1. KO9Si3V [No. 188]: PBE+U lattice parameter along the a axis 6.748 Å, lattice parameter c 9.686 Å
2. AsGa3P2 [No. 156]: PBE Debye temperature ΘD from the average sound velocity 387.9 K
3. SSb2SeTe [No. 160], +0.75% (0001) biaxial strain: PBE+D3(BJ) (remark: without LO-TO splitting) maximum zone-center phonon frequency (no LO-TO splitting) 225 1/cm
4. MoSi2Ta [No. 166]: PET-MAD-S 1.6 (machine-learned potential) arithmetic mean of the Voigt and Reuss shear moduli 62.14 GPa, polycrystalline Young's modulus (Hill) 165.1 GPa, stiffness matrix element C11 235.8 GPa, stiffness matrix element C12 106.8 GPa, stiffness matrix element C13 136.6 GPa, stiffness matrix element C33 211.8 GPa
5. Bi3SbSe3Te3 [No. 6]: PBE+rVV10L (remark: doubtful: it includes the strain energy of another functional's geometry) E_f -0.26 eV atom⁻¹
6. stannite Cu2MnSnS4 [I-42m]: PBE mass density 4.305 g cm⁻³, avg. NN distance rNN 2.350 Å, lattice parameter along the a axis 5.513 Å, lattice parameter c 10.89 Å, mean Mn-site bond distance (CN = 4) 2.399 Å [measured: density 4.343 g/cm³ (tetragonal, X-ray density), a = 5.517, c = 10.806 Å (single crystal, 300 K, single-crystal neutron diffraction)]
7. MoSeTe, free-standing 2D crystal: PBEsol mean 2D Young's modulus 100.7 N/m
8. HfN5Ru3Zr [No. 44]: PBE mean atomic volume 10.9 A^3/atom